Computed values

BaPtCd (P-6m2, No. 187) by DFT (PBEsol) → bulk modulus K 52 GPa
Sn2Ge2SSe3, isolated sheet by HSEsol → calculated VBM–CBM gap 1.3 eV
ordered Sn0.25Si0.75O2 (C2, No. 5), at p = 3 GPa by PBE0@PBE → calculated smallest valence-to-conduction band gap at the same k-point 6.054 eV
rhombohedral BaTiO3 (R3m, No. 160), +0.8% isotropic strain within the (10-10) plane by CHGNet 0.3.0+D3(BJ) (machine-learned potential) → E(ε) − E(0) 0.508 meV/atom, mean biaxial stress (tension positive) 0.657 GPa
PdAg2Cu3Sn2 (Pm, No. 6), under uniaxial strain of -1.6% in the [100] direction by DFT (PBE) (remark: doubtful) → E(ε) − E(0) 0.843 meV/atom
RuCo (R-3m, No. 166), strained +1.8% in shear between [11-20] and [1-100] by SevenNet-l3i5 (machine-learned potential) (remark: not the ground state) → E(ε) − E(0) 1.215 meV/atom, shear stress 1.729 GPa
LuAlO3 (R32, No. 155) by r2SCAN meta-GGA → cell volume per atom 11 A^3/atom
NbSSe (P3m1, No. 156) by r2SCAN meta-GGA (remark: doubtful) → density of states within about 0.4 eV of the Fermi energy 0.677 states/eV per atom
InScZnO4 (R3m, No. 160) by LAK → hole conductivity effective mass (directional harmonic mean) 2.014 m_0
Au2ZnSiS4 (I-42m, No. 121) by PET-OMAD-S (machine-learned potential) → cell volume per atom 20 A^3/atom
Sm2Co5Ga2 (R-3m, No. 166) by DFT (PBE) → formation enthalpy -0.3 eV/atom
Sr2PbTiO6 (P4mm, No. 99), strained +1.5% in shear between [110] and [001] by DFT (PBE) → electron band mass 0.34 m_0
In5GaN6 (Cm, No. 8), +1.6% [001] uniaxial strain, lateral dimensions fixed by DFT (PBEsol) (remark: doubtful: so small a gap may close between the k-points) → calculated VBM–CBM gap 0.0 eV
Fe3Co5 (Pmm2, No. 25) by DFT (PBEsol) → density of states within about 0.2 eV of the Fermi energy 0.871 states/eV per atom, spin polarization near the Fermi level -66.55 %, maximum spin magnetic moment on a single atom 2.757 μB
ZrGeSiO6 (P2, No. 3) by DFT (PBEsol) (remark: doubtful) → hole conductivity effective mass (directional harmonic mean) 2.601 m_0
double perovskite Ba2ZnOsO6, at p = 3 GPa by DFT (PBEsol) → cell volume per atom 13 A^3/atom
wurtzite ZnS, +2% isotropic strain within the (0001) plane by PET-MAD-S 1.6 (machine-learned potential) (remark: without LO-TO splitting) → highest phonon wavenumber at q = 0 (without LO–TO splitting) 330 cm^-1 [expt.: unstrained ZnS (F-43m): highest zone-centre phonon = 277 cm⁻¹ (Raman scattering at room temperature)]
Cs3Sr (Pm-3m, No. 221) by r2SCAN meta-GGA → formation enthalpy 0.1 eV/atom
Si2CGe (Pmn2_1, No. 31) by MACE-MPA-0 (machine-learned potential) (remark: doubtful: it relaxed to a cell whose proportions differ from the given one's by over 8%) → cell volume per atom 15 A^3/atom
TaNbVSi6 (P2, No. 3) by SevenNet-l3i5 (machine-learned potential) → G_VRH 68.61 GPa, Hill-averaged Young's modulus 183.2 GPa
ordered MoS1.5Se0.5, isolated sheet by r2SCAN meta-GGA → hole conductivity effective mass (directional harmonic mean) 2.807 m_0
SnGe3Si2N8 (Pm, No. 6) by MACE-MPA-0 (machine-learned potential) → formation enthalpy -0.4 eV/atom
VReSe4 (P-6m2, No. 187), at p = 1.5 GPa by DFT-LDA → magnetization M 0.0 μ_B/atom
SnSe, isolated sheet, in-plane strain: +2%, biaxial by HSE06@PBE → calculated VBM–CBM gap 1.5 eV
L10 NiFe (P4/mmm) by DFT-LDA → density of states within about 0.2 eV of the Fermi energy 0.680 states/eV per atom, ⟨v_F⟩ 4.145 10⁵ m/s, spin polarization near the Fermi level -22.74 %, maximum spin magnetic moment on a single atom 2.425 μB [expt.: Fe0.5Ni0.5 (alloy, Fm-3m): ordered moment = 2.54 μB (single crystal, for Fe, 300 K, disordered, neutron scattering)]
ω-Zr by DFT (PBEsol) → bulk modulus K 102 GPa [expt.: bulk modulus = 104 GPa (ultrasonic interferometry at 6.9-10.9 GPa)]
CsSnCl2Br perovskite (P4/mmm, No. 123) by GW (G₀W₀@PBE) → calculated VBM–CBM gap 1.3 eV [expt.: CsSnCl2Br (alloy, Pm-3m): band gap = 2.42 eV (diffuse reflectance)]
alpha-CsPbI3 (Pm-3m, No. 221) by revPBE → G_VRH 6.02 GPa, Hill-averaged Young's modulus 15.57 GPa, stiffness matrix element C11 28.52 GPa, stiffness matrix element C12 4.55 GPa, stiffness matrix element C44 3.65 GPa
Ga3AlPAs3 (Cm), +1.6% biaxial strain in the (010) plane by DFT (PBEsol) → electron band mass 0.06 m_0
Ni2PtPd (P4/mmm, No. 123) by EAM (force field) (remark: without LO-TO splitting) → highest phonon wavenumber at q = 0 (without LO–TO splitting) 252 cm^-1
FeTe (Cmme, No. 67), +2.4% isotropic strain within the (001) plane by HSE06 hybrid DFT → maximum spin magnetic moment on a single atom 3.111 μB [expt.: unstrained FeTe (P4/nmm): ordered moment = 2 μB (for Fe)]
Mn3NiN (P-4m2, No. 115) by DFT (PBE) → density ρ 7.047 g/cm³, average nearest-neighbour interatomic distance 2.053 Å, lattice parameter a 3.834 Å, c 7.614 Å, average distance from the Ni site to its 12 nearest neighbors 2.706 Å